First-principles data

* KHf₃Te₆ (space group #164): r2SCAN meta-GGA volume per atom 31.8 Å³/atom
* SrAgTeF (space group P4/nmm): r2SCAN+rVV10 volume per atom 22.3 Å³/atom
* ScMn₂ (space group #63): r2SCAN meta-GGA volume per atom 16.7 Å³/atom
* Mg2OS (space group Pmmn): HSE06 hybrid DFT volume per atom 13.8 Å³/atom
* HfNb₂O₇ (space group #205): r2SCAN meta-GGA volume per atom 19.4 Å³/atom
* Ba₅Ag₆ (space group #65): r2SCAN meta-GGA volume per atom 34.9 Å³/atom
* Ni₃O(OH)₄ (space group #62): r2SCAN+U volume per atom 9.2 Å³/atom
* La₃Ni₄As₄ (space group #71): r2SCAN meta-GGA volume per atom 19.0 Å³/atom
* InGa₂AlO₆ (space group #33): r2SCAN meta-GGA volume per atom 10.8 Å³/atom
* Sr₃Ge₂P₄ (space group #14): r2SCAN+rVV10 volume per atom 25.2 Å³/atom; vs measured: volume 25.29 Å³/atom (diffraction)
* Mn₂Pd₄GaSb (space group #123): r2SCAN meta-GGA volume per atom 15.6 Å³/atom
* RbLaSe₄ (space group #125): HSE06 hybrid DFT volume per atom 30.5 Å³/atom
* GdTb(PO₄)₂ (space group #119): HSE06 hybrid DFT volume per atom 12.3 Å³/atom
* Ca2ScSbO6 (space group P21/c): r2SCAN meta-GGA volume per atom 12.2 Å³/atom
* GdSeF (space group #129): r2SCAN meta-GGA volume per atom 18.3 Å³/atom
* CeOs2Si2 (space group I4/mmm), no spin: r2SCAN meta-GGA volume per atom 17.1 Å³/atom
* Zr2CS (space group R-3m): r2SCAN meta-GGA volume per atom 15.7 Å³/atom; vs measured: Zr2CS (P63/mmc): volume 15.12 Å³/atom (diffraction)
* titanium oxybromide (space group #59): rev-vdW-DF2 volume per atom 17.9 Å³/atom; vs measured: volume 18.77 Å³/atom (diffraction)
* Li₂Cd₅O₅ (space group #38): r2SCAN meta-GGA volume per atom 15.0 Å³/atom
* Th₂Tl (space group #140): r2SCAN meta-GGA volume per atom 31.2 Å³/atom
* LiNiNbO₄ (space group #91): r2SCAN+U volume per atom 11.0 Å³/atom
* Hf₃Ru₂ (space group #123): r2SCAN meta-GGA volume per atom 17.9 Å³/atom
* SrV₂O₅ (space group #59): r2SCAN+U volume per atom 13.3 Å³/atom
* SmCrB₄ (space group #55), no spin: r2SCAN meta-GGA volume per atom 10.1 Å³/atom
* Cu₂ZnSnTe₂Se₂ (space group #5): HSE06 hybrid DFT volume per atom 26.1 Å³/atom
* CaGa (space group #63): r2SCAN+rVV10 volume per atom 25.4 Å³/atom
* La₃Sb₂O (space group #62): r2SCAN+rVV10 volume per atom 29.5 Å³/atom
* AgMgInS₃ (space group #8): r2SCAN+rVV10 volume per atom 23.6 Å³/atom
* magnesium hafnate (space group #148): r2SCAN meta-GGA volume per atom 11.5 Å³/atom
* La(CN2)F (space group Cmcm): r2SCAN+rVV10 volume per atom 13.1 Å³/atom
* Au₂Ga₃ (space group #164): r2SCAN+rVV10 volume per atom 18.6 Å³/atom
* Sr₂LaBeO₅ (space group #62): r2SCAN+rVV10 volume per atom 13.2 Å³/atom